Relaxed structures from a DFT study of interstitial Au in LaAlO3 (R-3c)

They can include metastable forms and reference structures, such as a clean host or a free molecule. Learned potentials proposed many of the starting structures, and made any amorphous part.

A periodic cell (Al16AuLa16O48, charge +3), relaxed in HSE06 with forces of up to 0.17 eV/Å left:
81
Lattice="-5.3688 3.0997 8.7405 -5.3688 -3.0997 -8.7405 0 -6.1993 8.7405" pbc="T T T"
La -5.345 -3.101 -5.454
Al -5.38 -6.176 -4.359
Al -8.028 -1.571 -4.365
O -5.294 -4.609 -3.317
O -4.096 -2.175 -3.288
O -6.814 -2.382 -3.168
Al -5.421 -3.132 -2.265
La -2.179 -1.221 -1.481
O -3.92 -3.857 -1.191
La -5.361 -6.198 -1.083
La -8.077 -1.553 -1.079
O -5.454 -1.562 -1.065
O -6.597 -4.003 -1.004
Au -4.02 -2.324 0.009
O -5.312 -7.699 1.039
O -1.443 -0.645 1.021
O -4.158 -5.275 1.078
O -8.119 -3.077 1.082
O -2.585 -3.085 1.082
O -6.808 -0.67 1.07
O -6.886 -5.518 1.249
O -9.505 -0.814 1.204
O -4.12 -0.79 1.208
La -5.86 -3.427 1.499
Al -5.363 -6.275 2.221
Al -8.111 -1.507 2.216
Al -2.618 -1.516 2.281
O -3.914 -6.907 3.194
O -1.224 -2.265 3.184
O -6.586 -7.155 3.335
La -2.68 -4.652 3.293
O -3.943 -2.472 3.307
O -9.317 -2.437 3.339
O -6.686 -2.242 3.313
O -8.133 -0.022 3.324
La -5.382 0.007 3.32
O -2.744 -0.039 3.333
La -8.171 -4.69 3.389
O -5.481 -4.729 3.407
Al -5.358 -3.1 4.457
O -7.996 -6.159 5.417
O -2.558 -6.118 5.35
O -1.454 -3.692 5.422
La -8.026 -1.555 5.437
O -5.274 -1.527 5.434
O -6.721 0.696 5.444
O -4.09 0.887 5.419
La -5.36 -6.195 5.463
O -6.808 -3.733 5.478
La -2.692 -1.546 5.471
O -9.491 -3.941 5.551
O -4.126 -3.939 5.565
Al -2.677 -4.572 6.536
Al -5.298 -0.041 6.542
Al -8.031 -4.641 6.589
O -1.153 -5.329 7.508
O -6.585 -5.364 7.559
La -5.359 -3.088 7.648
O -3.904 -0.735 7.553
O -3.881 -5.573 7.679
O -9.24 -5.541 7.72
O -8.115 -3.135 7.712
O -2.729 -3.148 7.719
O -6.601 -0.877 7.688
O -5.289 1.53 7.675
Al -5.413 -6.096 8.743
Al -2.744 -1.59 8.721
Al -10.664 -6.157 8.777
Al -7.995 -1.652 8.755
La -8.053 -4.659 9.849
O -5.294 -4.611 9.786
La -2.679 -4.648 9.84
O -4.168 -2.207 9.779
La -5.331 0.005 9.837
O -6.822 -2.383 9.939
Al -5.378 -3.107 10.909
O -3.918 -3.807 11.948
O -6.601 -4.014 12.019
O -5.413 -1.589 12.082
Al -8.051 -4.647 13.04
La -5.236 -3.058 14.108

A periodic cell (Al16AuLa16O48, charge +2, net moment 1 μB), relaxed in HSE06:
81
Lattice="-5.3688 3.0997 8.7405 -5.3688 -3.0997 -8.7405 0 -6.1993 8.7405" pbc="T T T"
La -5.362 -3.108 -5.444
Al -5.383 -6.172 -4.358
Al -8.025 -1.575 -4.365
O -5.324 -4.597 -3.34
O -4.094 -2.175 -3.29
O -6.821 -2.394 -3.177
Al -5.409 -3.124 -2.244
La -2.2 -1.233 -1.464
O -3.923 -3.97 -1.261
La -5.35 -6.186 -1.08
La -8.058 -1.557 -1.086
O -5.537 -1.512 -1.131
O -6.598 -4.007 -1
Au -4.02 -2.324 0.008
O -5.319 -7.692 1.029
O -1.442 -0.642 1.016
O -4.165 -5.275 1.081
O -8.108 -3.07 1.075
O -2.503 -3.136 1.148
O -6.814 -0.664 1.072
O -9.511 -0.81 1.214
O -6.892 -5.509 1.261
O -4.117 -0.678 1.279
La -5.838 -3.414 1.48
Al -5.364 -6.273 2.222
Al -8.11 -1.508 2.216
Al -2.63 -1.523 2.261
O -3.909 -6.911 3.186
O -1.218 -2.253 3.194
O -6.582 -7.152 3.339
La -2.68 -4.644 3.274
O -3.944 -2.473 3.308
O -9.31 -2.447 3.341
O -6.682 -2.251 3.299
O -8.13 -0.029 3.334
La -5.374 0 3.314
La -8.168 -4.692 3.386
O -5.477 -4.726 3.406
O -2.715 -0.051 3.357
Al -5.36 -3.1 4.455
O -7.997 -6.154 5.411
O -2.562 -6.12 5.351
O -1.459 -3.693 5.419
La -8.033 -1.548 5.444
O -5.279 -1.52 5.424
O -4.097 0.898 5.417
La -5.359 -6.204 5.482
O -6.816 -3.728 5.471
La -2.679 -1.537 5.461
O -6.726 0.704 5.458
O -9.497 -3.928 5.567
O -4.131 -3.936 5.572
Al -2.675 -4.574 6.535
Al -5.298 -0.04 6.541
Al -8.029 -4.639 6.593
O -1.147 -5.338 7.496
O -3.898 -0.739 7.544
O -6.581 -5.346 7.557
O -9.237 -5.552 7.718
O -3.874 -5.573 7.677
O -8.092 -3.16 7.739
O -2.721 -3.155 7.729
La -5.369 -3.096 7.657
O -6.595 -0.882 7.685
O -5.3 1.522 7.682
Al -5.403 -6.116 8.743
Al -2.744 -1.59 8.723
Al -10.664 -6.158 8.774
Al -8.005 -1.631 8.755
La -2.688 -4.661 9.839
La -8.04 -4.649 9.841
O -5.315 -4.587 9.758
O -4.17 -2.196 9.781
La -5.35 0.008 9.843
O -6.826 -2.401 9.941
Al -5.38 -3.108 10.905
O -3.913 -3.82 11.932
O -6.593 -4.02 12.026
O -5.412 -1.593 12.087
Al -8.049 -4.647 13.043
La -5.24 -3.056 14.112

A periodic cell (Al16AuLa16O48, charge +1), relaxed in HSE06 with forces of up to 0.25 eV/Å left:
81
Lattice="-5.3688 3.0997 8.7405 -5.3688 -3.0997 -8.7405 0 -6.1993 8.7405" pbc="T T T"
La -5.376 -3.101 -5.451
O -6.824 -2.552 -3.342
O -4.097 -2.2 -3.322
O -5.24 -4.668 -3.237
Al -5.428 -3.086 -2.243
La -2.233 -1.264 -1.482
O -5.758 -1.365 -1.368
O -3.936 -3.881 -1.216
La -5.359 -6.164 -1.102
La -8.091 -1.557 -1.113
O -6.627 -3.965 -1.01
Au -4.035 -2.304 0.011
O -6.816 -0.711 1.042
O -1.44 -0.7 0.993
O -5.301 -7.746 1.071
O -4.16 -5.304 1.067
O -8.112 -3.128 1.124
O -9.505 -0.862 1.137
O -6.869 -5.546 1.178
O -4.125 -0.726 1.217
O -2.309 -3.297 1.343
La -5.842 -3.411 1.453
Al -5.38 -6.277 2.199
Al -2.632 -1.569 2.232
Al -8.121 -1.518 2.197
O -3.938 -6.877 3.212
O -2.812 0.005 3.231
O -6.62 -7.129 3.311
La -2.689 -4.66 3.263
O -3.971 -2.457 3.292
O -9.333 -2.42 3.332
O -6.693 -2.225 3.302
O -1.241 -2.111 3.329
O -8.165 0.004 3.255
La -5.375 -0.015 3.258
La -8.17 -4.69 3.362
O -5.53 -4.711 3.354
Al -2.674 1.506 4.346
Al -5.377 -3.104 4.433
Al -0.022 -3.067 4.374
O -2.537 -6.15 5.363
O -6.822 -3.758 5.446
O -1.442 -3.731 5.414
La -2.689 -1.559 5.431
O -6.745 0.662 5.412
O -4.105 0.864 5.385
O -7.949 -6.218 5.472
La -5.379 -6.196 5.454
O -9.492 -4.023 5.459
O -4.127 -3.979 5.5
O -5.267 -1.561 5.456
La -8.062 -1.545 5.46
Al -2.69 -4.585 6.519
Al -5.313 -0.042 6.518
Al -8.05 -4.629 6.577
O -1.208 -5.319 7.543
O -3.917 -5.556 7.644
O -8.207 -3.069 7.612
O -2.776 -3.116 7.649
O -3.929 -0.696 7.576
O -5.328 1.568 7.59
O -9.284 -5.509 7.694
O -6.639 -5.186 7.666
La -5.386 -3.088 7.654
O -6.618 -0.848 7.672
Al -5.432 -6.147 8.691
Al -2.755 -1.593 8.706
Al -10.688 -6.168 8.751
Al -8.012 -1.6 8.765
La -8.055 -4.669 9.803
O -5.244 -4.673 9.832
La -2.714 -4.699 9.819
O -6.809 -2.572 9.789
O -4.161 -2.243 9.761
La -5.347 0.002 9.83
Al -5.392 -3.127 10.877
O -6.613 -4 12.012
O -3.942 -3.742 11.991
O -5.489 -1.542 11.985
Al -8.061 -4.653 13.019
La -5.27 -3.069 14.095

A periodic cell (Al16AuLa16O48, net moment 1 μB), relaxed in HSE06:
81
Lattice="-5.3688 3.0997 8.7405 -5.3688 -3.0997 -8.7405 0 -6.1993 8.7405" pbc="T T T"
La -5.322 -3.062 -5.492
O -4.103 -2.198 -3.362
O -5.293 -4.6 -3.263
O -6.782 -2.365 -3.14
Al -5.266 -3.034 -2.175
O -3.856 -3.731 -1.185
La -2.617 -1.504 -1.154
La -8.031 -1.476 -1.091
O -5.361 -1.515 -1.088
La -5.268 -6.187 -1.032
O -6.517 -3.942 -0.959
Al -2.654 -4.566 0.005
Al -8.028 -4.62 0.081
O -1.361 -0.606 0.854
O -5.255 -7.694 1.044
O -4.143 -5.285 1.026
La -5.376 -2.997 1.019
O -2.527 -2.977 0.995
O -6.776 -0.64 1.025
O -7.991 -3.054 1.088
O -9.464 -0.831 1.143
O -4.061 -0.784 1.121
O -6.829 -5.511 1.185
Al -2.454 -1.424 1.963
Al -5.402 -6.179 2.231
Al -8.033 -1.532 2.19
O -4.306 -3.433 2.944
O -1.107 -2.179 3.084
O -2.489 0.12 3.088
La -5.591 0.293 3.133
O -3.903 -6.827 3.2
O -6.626 -2.238 3.229
O -8.062 0.08 3.247
O -6.555 -7.209 3.313
La -2.521 -4.685 3.283
La -8.13 -4.631 3.289
O -9.242 -2.355 3.384
O -5.869 -4.953 3.554
Au -3.898 -1.63 3.806
Al -2.66 1.533 4.332
Al -2.709 -7.676 4.374
Al -5.538 -3.348 4.364
Al -10.699 -3.045 4.352
O -1.46 -3.722 5.344
O -8.007 -6.173 5.425
O -4.108 0.918 5.357
La -5.409 -6.244 5.469
O -2.6 -6.165 5.464
O -6.919 -3.706 5.47
La -7.982 -1.509 5.452
O -6.789 0.754 5.483
O -4.221 -4.017 5.568
O -9.539 -3.944 5.568
O -5.452 -1.585 5.593
La -2.344 -1.512 5.852
Al -2.681 -4.626 6.535
Al -5.312 0.029 6.503
Al -8.048 -4.622 6.552
O -1.146 -5.258 7.501
O -6.574 -5.32 7.554
La -5.364 -3.051 7.584
O -3.849 -0.623 7.6
O -5.335 1.6 7.586
O -9.224 -5.486 7.714
O -3.85 -5.48 7.733
O -8.098 -3.071 7.7
O -2.699 -3.067 7.667
O -6.56 -0.791 7.719
Al -10.674 -6.145 8.685
Al -5.316 -6.145 8.709
O -4.122 -2.182 9.748
La -8.079 -4.558 9.796
O -5.346 -4.578 9.8
La -2.656 -4.608 9.821
La -5.319 0.042 9.76
O -6.792 -2.34 9.888
Al -5.336 -3.013 10.871
O -3.93 -3.782 11.902
O -5.349 -1.505 12.008
O -6.628 -3.826 12.062
La -5.322 -3.074 14.213

A periodic cell (Al16AuLa16O48, charge -1), relaxed in HSE06:
81
Lattice="-5.3688 3.0997 8.7405 -5.3688 -3.0997 -8.7405 0 -6.1993 8.7405" pbc="T T T"
La -5.429 -3.165 -5.395
Al -2.725 -1.566 -4.383
O -5.368 -4.675 -3.496
O -4.075 -2.417 -3.548
O -6.674 -2.117 -3.151
Al -5.124 -2.496 -2.106
O -4.469 -0.918 -1.69
Au -6.529 -4.239 -1.501
O -3.923 -3.703 -1.231
La -5.312 -6.579 -1.08
La -8.166 -1.606 -1.085
La -2.48 -1.62 -1.007
O -6.011 -1.934 -0.522
Al -5.355 -0.133 -0.144
Al -2.768 -4.67 -0.02
O -4.226 -5.404 0.948
O -5.515 -7.765 1.012
O -8.241 -3.103 1.014
O -2.768 -3.124 1.061
O -4.108 -0.765 1.131
O -1.434 -0.793 1.083
La -5.441 -3.224 1.19
O -9.525 -0.763 1.249
O -6.872 -0.609 1.228
O -6.924 -5.419 1.338
Al -5.439 -6.259 2.152
Al -8.127 -1.597 2.194
Al -2.75 -1.599 2.151
O -3.98 -7.026 3.089
O -6.769 -2.48 3.169
O -1.404 -2.466 3.179
La -5.491 -0.036 3.173
O -6.682 -7.076 3.317
La -8.17 -4.681 3.302
O -5.314 -4.717 3.313
La -2.721 -4.718 3.266
O -9.421 -2.495 3.262
O -4.096 -2.388 3.25
O -8.02 -0.129 3.39
O -2.666 -0.108 3.369
Al -0.09 -3.166 4.38
Al -5.491 -3.116 4.352
Al -2.704 1.513 4.393
La -5.453 -6.086 5.308
O -2.764 -6.109 5.321
La -2.949 -1.671 5.271
O -5.514 -1.516 5.327
O -8.204 -6.173 5.36
O -6.82 -3.89 5.411
O -1.463 -3.862 5.452
O -4.141 -3.794 5.545
La -8.22 -1.538 5.46
O -4.055 0.742 5.49
O -9.507 -3.937 5.553
O -6.756 0.838 5.576
Al -8.077 -4.72 6.537
Al -2.74 -4.656 6.592
Al -5.41 -0.092 6.552
O -1.287 -5.586 7.521
O -6.694 -5.535 7.517
O -4.114 -0.998 7.563
O -9.36 -5.565 7.712
O -8.085 -3.184 7.684
La -5.447 -3.174 7.69
O -6.715 -0.875 7.681
O -2.57 -3.216 7.821
O -5.325 1.401 7.78
O -4.017 -5.077 7.893
Al -2.854 -1.661 8.845
Al -5.396 3.006 8.803
O -5.546 -4.64 9.821
O -4.21 -2.334 9.85
La -8.045 -4.739 9.853
La -2.78 -4.677 9.851
O -6.879 -2.34 9.946
La -5.429 -0.07 9.879
Al -5.458 -3.17 10.937
O -4.041 -3.996 11.945
O -6.707 -3.981 12.066
O -5.413 -1.679 12.108
La -5.423 -3.194 14.152

A periodic cell (Al16AuLa16O48, charge +3), relaxed in DD-RSH-CAM:
81
Lattice="-5.3688 3.0997 8.7405 -5.3688 -3.0997 -8.7405 0 -6.1993 8.7405" pbc="T T T"
La -5.349 -3.102 -5.455
Al -5.381 -6.173 -4.359
Al -8.027 -1.574 -4.364
O -5.303 -4.61 -3.311
O -4.092 -2.188 -3.293
O -6.807 -2.377 -3.171
Al -5.423 -3.132 -2.266
La -2.179 -1.218 -1.481
O -3.928 -3.856 -1.181
La -5.361 -6.199 -1.084
La -8.076 -1.554 -1.08
O -5.444 -1.561 -1.067
O -6.604 -3.995 -1.005
Au -4.019 -2.323 0.008
O -5.318 -7.703 1.044
O -1.435 -0.654 1.021
O -4.153 -5.289 1.078
O -8.12 -3.082 1.089
O -2.596 -3.086 1.085
O -6.803 -0.679 1.069
O -6.881 -5.515 1.245
O -9.497 -0.808 1.2
O -4.112 -0.792 1.198
La -5.86 -3.429 1.498
Al -5.361 -6.281 2.223
Al -8.113 -1.505 2.217
Al -2.616 -1.516 2.283
O -3.92 -6.917 3.196
O -1.232 -2.271 3.188
O -6.591 -7.145 3.337
La -2.682 -4.652 3.294
O -3.947 -2.46 3.309
O -9.324 -2.424 3.34
O -6.693 -2.254 3.313
O -8.124 -0.02 3.32
La -5.384 0.005 3.319
O -2.736 -0.037 3.328
La -8.179 -4.694 3.395
O -5.473 -4.727 3.403
Al -5.357 -3.099 4.461
O -8.004 -6.161 5.42
O -2.567 -6.12 5.354
O -1.449 -3.701 5.421
La -8.025 -1.553 5.439
O -5.286 -1.528 5.437
O -6.715 0.706 5.444
O -4.084 0.876 5.418
La -5.358 -6.195 5.464
O -9.485 -3.934 5.548
O -6.802 -3.744 5.479
La -2.693 -1.544 5.471
O -4.12 -3.931 5.562
Al -2.678 -4.566 6.534
Al -5.295 -0.043 6.54
Al -8.03 -4.64 6.591
O -1.158 -5.331 7.511
O -6.591 -5.372 7.563
La -5.359 -3.089 7.649
O -3.912 -0.74 7.558
O -3.887 -5.559 7.679
O -9.244 -5.529 7.722
O -8.106 -3.13 7.709
O -2.721 -3.144 7.714
O -6.606 -0.868 7.688
O -5.288 1.534 7.668
Al -5.414 -6.094 8.742
Al -2.749 -1.592 8.719
Al -10.66 -6.156 8.779
Al -7.994 -1.653 8.755
La -8.048 -4.657 9.85
O -5.301 -4.616 9.789
La -2.677 -4.649 9.842
O -4.163 -2.218 9.778
La -5.333 0.006 9.837
O -6.816 -2.375 9.935
Al -5.379 -3.108 10.907
O -6.607 -4.003 12.018
O -3.924 -3.813 11.951
O -5.404 -1.587 12.078
Al -8.051 -4.648 13.037
La -5.23 -3.053 14.105

A periodic cell (Al16AuLa16O48, charge +2, net moment 1 μB), relaxed in DD-RSH-CAM with forces of up to 0.18 eV/Å left:
81
Lattice="-5.3688 3.0997 8.7405 -5.3688 -3.0997 -8.7405 0 -6.1993 8.7405" pbc="T T T"
La -5.359 -3.11 -5.444
Al -5.385 -6.169 -4.359
Al -8.024 -1.578 -4.365
O -5.335 -4.597 -3.337
O -4.091 -2.185 -3.295
O -6.815 -2.389 -3.179
Al -5.411 -3.125 -2.247
La -2.196 -1.226 -1.467
O -3.929 -3.971 -1.254
La -5.35 -6.185 -1.082
La -8.055 -1.554 -1.085
O -5.525 -1.512 -1.131
O -6.607 -3.998 -1.002
Au -4.019 -2.324 0.008
O -5.326 -7.696 1.034
O -1.434 -0.648 1.018
O -4.159 -5.29 1.082
O -8.114 -3.073 1.079
O -2.514 -3.135 1.148
O -6.81 -0.672 1.073
O -9.504 -0.806 1.21
O -6.887 -5.504 1.257
O -4.11 -0.677 1.272
La -5.841 -3.421 1.483
Al -5.364 -6.279 2.224
Al -8.113 -1.506 2.218
Al -2.629 -1.523 2.264
O -3.914 -6.92 3.188
O -1.224 -2.259 3.195
O -6.585 -7.146 3.34
La -2.681 -4.641 3.273
O -3.948 -2.461 3.313
O -9.318 -2.435 3.342
O -6.687 -2.26 3.3
O -8.118 -0.028 3.332
La -5.374 -0.001 3.31
La -8.173 -4.694 3.39
O -5.467 -4.725 3.404
O -2.704 -0.05 3.354
Al -5.36 -3.1 4.459
O -8.007 -6.155 5.412
O -2.572 -6.122 5.353
O -1.454 -3.702 5.417
La -8.036 -1.546 5.447
O -5.29 -1.52 5.426
O -4.089 0.885 5.416
La -5.359 -6.204 5.485
O -6.81 -3.736 5.474
La -2.679 -1.54 5.461
O -6.72 0.712 5.457
O -9.491 -3.922 5.564
O -4.126 -3.927 5.57
Al -2.676 -4.568 6.533
Al -5.296 -0.041 6.54
Al -8.027 -4.639 6.596
O -1.152 -5.342 7.5
O -3.905 -0.743 7.547
O -6.586 -5.353 7.56
O -3.879 -5.559 7.676
O -9.241 -5.541 7.72
O -8.082 -3.158 7.738
O -2.714 -3.151 7.724
La -5.369 -3.097 7.657
O -6.598 -0.876 7.684
O -5.294 1.525 7.678
Al -5.405 -6.114 8.744
Al -2.749 -1.592 8.721
Al -10.659 -6.156 8.776
Al -8.004 -1.633 8.754
La -8.038 -4.652 9.841
La -2.691 -4.661 9.838
O -5.326 -4.589 9.76
O -4.168 -2.205 9.778
La -5.354 0.008 9.843
O -6.822 -2.394 9.937
Al -5.381 -3.109 10.902
O -3.918 -3.826 11.934
O -6.599 -4.01 12.023
O -5.402 -1.592 12.086
Al -8.048 -4.648 13.039
La -5.236 -3.055 14.109

A periodic cell (Al16AuLa16O48, charge +1), relaxed in DD-RSH-CAM with forces of up to 0.19 eV/Å left:
81
Lattice="-5.3688 3.0997 8.7405 -5.3688 -3.0997 -8.7405 0 -6.1993 8.7405" pbc="T T T"
La -5.373 -3.1 -5.453
O -6.82 -2.542 -3.342
O -4.094 -2.211 -3.326
O -5.255 -4.667 -3.239
Al -5.432 -3.086 -2.247
La -2.229 -1.26 -1.48
O -5.75 -1.366 -1.366
O -3.945 -3.897 -1.216
La -5.358 -6.161 -1.099
La -8.084 -1.556 -1.112
O -6.636 -3.957 -1.012
Au -4.035 -2.309 0.006
O -6.813 -0.716 1.041
O -1.433 -0.707 0.994
O -5.306 -7.75 1.075
O -4.155 -5.317 1.069
O -8.111 -3.129 1.129
O -9.5 -0.862 1.133
O -6.866 -5.545 1.173
O -4.118 -0.72 1.213
O -2.318 -3.295 1.341
La -5.844 -3.414 1.45
Al -5.38 -6.283 2.2
Al -2.63 -1.569 2.234
Al -8.125 -1.515 2.199
O -3.944 -6.881 3.217
O -2.8 0.005 3.229
O -6.624 -7.122 3.311
La -2.689 -4.659 3.264
O -9.34 -2.407 3.334
O -3.974 -2.446 3.297
O -6.696 -2.23 3.302
O -1.246 -2.121 3.327
O -8.156 0.005 3.254
La -5.374 -0.015 3.256
La -8.175 -4.692 3.366
O -5.523 -4.708 3.351
Al -2.673 1.503 4.345
Al -5.376 -3.103 4.438
Al -0.024 -3.064 4.375
O -2.545 -6.152 5.366
O -6.817 -3.765 5.447
O -1.439 -3.737 5.414
La -2.693 -1.56 5.433
O -6.741 0.669 5.413
O -4.097 0.85 5.384
O -7.958 -6.218 5.472
La -5.379 -6.197 5.453
O -9.489 -4.014 5.461
O -4.122 -3.976 5.496
O -5.278 -1.562 5.459
La -8.064 -1.542 5.464
Al -2.69 -4.579 6.518
Al -5.31 -0.044 6.518
Al -8.048 -4.627 6.58
O -1.21 -5.318 7.548
O -3.921 -5.543 7.644
O -8.193 -3.071 7.615
O -2.768 -3.111 7.645
O -3.935 -0.697 7.581
O -5.328 1.571 7.588
O -9.286 -5.5 7.697
O -6.643 -5.195 7.665
La -5.382 -3.087 7.652
O -6.621 -0.842 7.673
Al -5.434 -6.145 8.69
Al -2.759 -1.595 8.704
Al -10.683 -6.166 8.754
Al -8.009 -1.604 8.767
La -8.058 -4.669 9.806
O -5.255 -4.674 9.83
La -2.714 -4.699 9.818
O -6.804 -2.563 9.79
O -4.158 -2.252 9.758
La -5.354 0 9.829
Al -5.393 -3.129 10.874
O -6.62 -3.992 12.01
O -3.947 -3.749 11.99
O -5.48 -1.541 11.985
Al -8.061 -4.654 13.016
La -5.264 -3.069 14.089

A periodic cell (Al16AuLa16O48, net moment 1 μB), relaxed in DD-RSH-CAM:
81
Lattice="-5.3688 3.0997 8.7405 -5.3688 -3.0997 -8.7405 0 -6.1993 8.7405" pbc="T T T"
La -5.324 -3.064 -5.49
O -4.099 -2.203 -3.359
O -5.296 -4.603 -3.26
O -6.775 -2.366 -3.141
Al -5.261 -3.034 -2.174
O -3.86 -3.737 -1.182
La -2.616 -1.505 -1.153
La -8.034 -1.479 -1.093
O -5.352 -1.515 -1.089
La -5.265 -6.19 -1.03
O -6.519 -3.937 -0.958
Al -2.651 -4.561 0.005
Al -8.029 -4.62 0.085
O -1.351 -0.617 0.853
O -5.265 -7.696 1.044
O -4.136 -5.294 1.027
La -5.372 -2.994 1.021
O -2.537 -2.973 1
O -6.768 -0.649 1.029
O -7.997 -3.057 1.09
O -9.454 -0.822 1.142
O -4.052 -0.773 1.115
O -6.827 -5.506 1.185
Al -2.449 -1.419 1.961
Al -5.409 -6.183 2.235
Al -8.034 -1.538 2.19
O -4.315 -3.424 2.958
O -1.11 -2.183 3.084
O -2.478 0.122 3.079
La -5.603 0.298 3.124
O -3.911 -6.838 3.201
O -6.638 -2.254 3.232
O -8.057 0.078 3.249
O -6.563 -7.202 3.316
La -2.526 -4.684 3.282
La -8.131 -4.635 3.289
O -9.247 -2.353 3.381
O -5.862 -4.957 3.551
Au -3.902 -1.619 3.809
Al -10.696 -3.046 4.349
Al -2.661 1.529 4.329
Al -2.712 -7.675 4.375
Al -5.538 -3.361 4.358
O -1.455 -3.728 5.345
O -8.012 -6.174 5.426
La -7.974 -1.51 5.449
O -4.102 0.919 5.362
La -5.411 -6.245 5.469
O -2.611 -6.164 5.462
O -6.91 -3.719 5.471
O -6.785 0.767 5.482
O -4.22 -4.012 5.569
O -9.531 -3.938 5.563
O -5.463 -1.575 5.599
La -2.335 -1.518 5.855
Al -2.683 -4.63 6.535
Al -5.311 0.032 6.503
Al -8.046 -4.621 6.551
O -1.153 -5.269 7.502
O -6.581 -5.33 7.557
La -5.364 -3.049 7.577
O -3.851 -0.633 7.6
O -5.324 1.602 7.585
O -9.23 -5.473 7.714
O -3.856 -5.472 7.73
O -8.09 -3.068 7.697
O -2.692 -3.066 7.666
O -6.564 -0.776 7.723
Al -10.675 -6.147 8.685
Al -5.314 -6.145 8.706
La -8.08 -4.553 9.795
O -5.355 -4.577 9.8
La -2.656 -4.607 9.82
O -4.117 -2.188 9.751
La -5.318 0.046 9.759
O -6.788 -2.327 9.888
Al -5.337 -3.01 10.869
O -3.937 -3.788 11.901
O -5.347 -1.504 12.006
O -6.634 -3.82 12.059
La -5.321 -3.074 14.212

A periodic cell (Al16AuLa16O48, charge -1), relaxed in DD-RSH-CAM with forces of up to 0.10 eV/Å left:
81
Lattice="-5.3688 3.0997 8.7405 -5.3688 -3.0997 -8.7405 0 -6.1993 8.7405" pbc="T T T"
La -5.428 -3.164 -5.389
Al -2.727 -1.566 -4.382
O -5.369 -4.69 -3.51
O -4.064 -2.419 -3.538
O -6.656 -2.102 -3.156
Al -5.115 -2.479 -2.1
O -4.463 -0.914 -1.692
Au -6.529 -4.228 -1.51
O -3.926 -3.698 -1.229
La -5.317 -6.581 -1.079
La -8.162 -1.6 -1.082
La -2.472 -1.625 -1.009
O -5.997 -1.923 -0.529
Al -5.342 -0.139 -0.162
Al -2.768 -4.667 -0.018
O -5.516 -7.766 1.013
O -4.221 -5.406 0.952
O -8.241 -3.109 1.016
O -2.774 -3.122 1.059
O -4.1 -0.755 1.124
O -1.429 -0.802 1.083
La -5.443 -3.222 1.189
O -9.524 -0.764 1.246
O -6.877 -0.618 1.238
O -6.92 -5.42 1.333
Al -2.749 -1.601 2.148
Al -5.443 -6.26 2.151
Al -8.131 -1.599 2.196
O -3.992 -7.029 3.096
O -6.776 -2.482 3.176
O -1.415 -2.477 3.18
O -4.105 -2.378 3.242
La -5.497 -0.039 3.168
O -6.689 -7.067 3.316
La -8.172 -4.682 3.301
O -5.317 -4.714 3.311
La -2.724 -4.721 3.265
O -9.426 -2.498 3.253
O -8.026 -0.126 3.389
O -2.659 -0.107 3.369
Al -0.092 -3.172 4.377
Al -5.495 -3.114 4.351
Al -2.701 1.516 4.396
La -5.452 -6.079 5.306
O -2.761 -6.109 5.32
La -2.956 -1.674 5.263
O -5.51 -1.521 5.332
O -8.202 -6.175 5.365
O -6.814 -3.897 5.413
O -1.457 -3.87 5.457
O -4.138 -3.792 5.535
La -8.23 -1.538 5.462
O -4.04 0.732 5.5
O -9.502 -3.937 5.554
O -6.743 0.84 5.569
Al -8.076 -4.721 6.536
Al -2.74 -4.653 6.592
Al -5.408 -0.096 6.553
O -1.289 -5.584 7.53
O -6.695 -5.535 7.522
O -4.128 -1.003 7.575
O -9.36 -5.56 7.716
O -8.086 -3.182 7.683
La -5.453 -3.174 7.692
O -6.724 -0.866 7.677
O -2.574 -3.217 7.82
O -5.324 1.404 7.777
O -4.022 -5.073 7.883
Al -2.858 -1.668 8.846
Al -5.395 3.004 8.808
La -2.784 -4.677 9.85
O -5.548 -4.635 9.829
La -8.042 -4.745 9.856
O -6.872 -2.332 9.942
O -4.203 -2.342 9.857
La -5.426 -0.071 9.879
Al -5.459 -3.17 10.94
O -4.049 -4.002 11.955
O -6.717 -3.977 12.062
O -5.413 -1.682 12.108
La -5.424 -3.195 14.153
